| Compound | Symmetry | Case | Method | Remark | Result | lab value |
|---|---|---|---|---|---|---|
| TiFeB2 | Amm2 | - | SevenNet-l3i5 (machine-learned potential) | - | average volume per atom 9.2 Å³ per atom | - |
| D022 ZrAl3 | I4/mmm | - | HSE06 | - | frequency of the lowest Γ-point optical mode (negative values denote imaginary frequencies) 133.4 cm-1 | - |
| orthorhombic TaPt | Pmma, No. 51 | - | HSE06 | - | frequency of the lowest Γ-point optical mode (negative values denote imaginary frequencies) 49.93 cm-1 | - |
| tetragonal Re$_{3}$Si$_{4}$ | I4/mmm, No. 139 | - | SG4 | - | density of states within about 0.2 eV of the Fermi energy 0.391 states/eV per atom | - |
| Heusler Fe$_{2}$GaV | - | - | HSE06 | doubtful | theoretical energy gap 1.05 eV | - |
| orthorhombic ordered AlP$_{0.75}$As$_{0.25}$ | Pmm2, No. 25 | - | sX-LDA | - | theoretical minimum direct band gap 1.763 eV | - |
| rhombohedral Ag$_{2}$PbSnCl$_{6}$ | R3, No. 146 | - | PBEsol | - | bulk modulus 29 GPa | - |
| orthorhombic Ag$_{3}$Zn$_{2}$Al | Cmmm, No. 65 | - | HSE06 | - | average volume per atom 16.1 Å³ per atom | - |
| tetragonal LaHfIr$_{2}$ | P4/mmm, No. 123 | - | r2SCAN | - | resistivity–mean free path product in the basal plane 11.31 10⁻¹⁶ Ω m²; ρ × λ parallel to the c axis 9.299 10⁻¹⁶ Ω m² | - |
| 3R-tungsten disulphide | - | +3% [1$\bar{1}$00]/[11$\bar{2}$0] shear strain | HSE06+D3(BJ) | - | theoretical energy gap 1.59 eV | unstrained WS2 (3R, R3m): optical gap 2.07 eV |
| BaSnWO6 | P312 | - | MS1 | - | theoretical energy gap 2.69 eV | - |
| monoclinic ordered CdS$_{0.8}$Se$_{0.2}$ | Cm, No. 8 | - | optB88-vdW | - | theoretical energy gap 0.75 eV | - |
| trigonal SrSbBiO$_{6}$ | P312, No. 149 | - | optPBE-vdW | - | orientationally averaged effective hole mass (harmonic average) 3.796 m₀; shear modulus (VRH average) 39.61 GPa; Young's modulus E in the Hill approximation 102.4 GPa; stiffness matrix element C11 182.9 GPa; stiffness matrix element C12 90.25 GPa | - |
| hexagonal lead(II) telluride | P6$_{3}$/mmc, No. 194 | under uniaxial strain of +0.8% in the [11$\bar{2}$0] direction | PBEsol | doubtful: the smearing may have much effect on the result | frequency of the lowest Γ-point optical mode (negative values denote imaginary frequencies) 32.66 cm-1 | - |
| monoclinic Sr$_{2}$Bi$_{2}$O$_{2}$Te$_{3}$ | C2/m, No. 12 | - | HSE06 | - | average volume per atom 28.6 Å³ per atom | - |
| trigonal TiMoS$_{2}$Te$_{2}$ | P3m1, No. 156 | +3% [11$\bar{2}$0]/[0001] shear strain | rVV10 | - | density of states within about 0.2 eV of the Fermi energy 0.394 states/eV per atom; energy relative to the unstrained structure 0.482 meV atom⁻¹; stress in shear 0.196 GPa | - |
| trigonal Cs$_{3}$Br$_{2}$I | P$\bar{3}$m1, No. 164 | - | PBEsol | without LO-TO splitting | highest phonon wavenumber at q = 0 (without LO–TO splitting) 90 cm-1 | - |
| monoclinic ordered Cs$_{0.5}$Na$_{0.5}$GeH$_{3}$ | Pm, No. 6 | - | TASK | - | effective mass of electrons 1.04 m₀ | - |
| tetragonal LiHg$_{2}$AlSe$_{4}$ | I$\bar{4}$, No. 82 | - | PBEsol | - | theoretical minimum direct band gap 0.949 eV | - |
| MnBeGeSiAs4 | I-4 | - | SevenNet-l3i5 (machine-learned potential) | - | E$_{f}$ -0.08 eV/atom | - |
| rhombohedral NaRhTe$_{2}$ | R$\bar{3}$m, No. 166 | - | PET-MAD-S 1.6 (machine-learned potential) | - | E$_{f}$ -0.67 eV/atom | - |
| tetragonal BeZnSe$_{2}$ | I$\bar{4}$2d, No. 122 | lattice fixed to that of BeCdSe$_{2}$ | DD-RSH-CAM | - | theoretical energy gap 3.37 eV | - |
| Mg4HgO5 | I4/m | - | WC | - | effective mass of electrons 0.28 m₀ | - |
| Rb2PdF3I | Amm2 | - | PBEsol | - | Debye temperature Θ$_{D}$ from the average sound velocity 164.0 K | - |
| beta-beryllia | - | (110) biaxial strain, ε = +2% | evGW@r2SCAN | - | theoretical energy gap 10.66 eV | unstrained BeO (wurtzite, P63mc): band gap 10.6 eV |
| tetragonal W$_{2}$VMo$_{3}$Cr$_{2}$ | I4mm, No. 107 | - | PBEsol | - | E$_{f}$ -0.01 eV/atom | - |
| trigonal ordered Zr$_{1.5}$Ti$_{0.5}$BiAs | P3m1, No. 156 | - | PET-OMat-S (machine-learned potential) | - | average volume per atom 22.6 Å³ per atom | - |
| EuGe2-type barium disilicide | - | - | r2SCAN-L | - | density of states within about 0.4 eV of the Fermi energy 0.282 states/eV per atom | - |
| orthorhombic Ca$_{2}$ThTe$_{4}$ | Cmmm, No. 65 | - | PBEsol | - | orientationally averaged effective hole mass (harmonic average) 0.975 m₀; shear modulus (VRH average) 17.29 GPa; Young's modulus E in the Hill approximation 42.69 GPa; Poisson's ratio (Hill) 0.235; speed of sound (longitudinal, polycrystalline) 3.009 km/s; transverse sound velocity v$_{t}$ of the polycrystalline aggregate 1.772 km/s | - |
| AlTe | C2/m | - | HISS | - | density of states within about 0.4 eV of the Fermi energy 0.366 states/eV per atom | - |
| cubic Zr$_{3}$Si | Pm$\bar{3}$n, No. 223 | - | r2SCAN | - | lattice constant a 5.436 Å; D$_{calc}$ 6.239 g/cm3; average nearest-neighbor distance 2.798 Å; mean Si–neighbor distance (12 nearest neighbors) 3.039 Å | - |
| AuCu3-type YTl3 | Pm-3m | - | PBEsol | - | average volume per atom 25.5 Å³ per atom | volume 25.71 Å³/atom (diffraction) |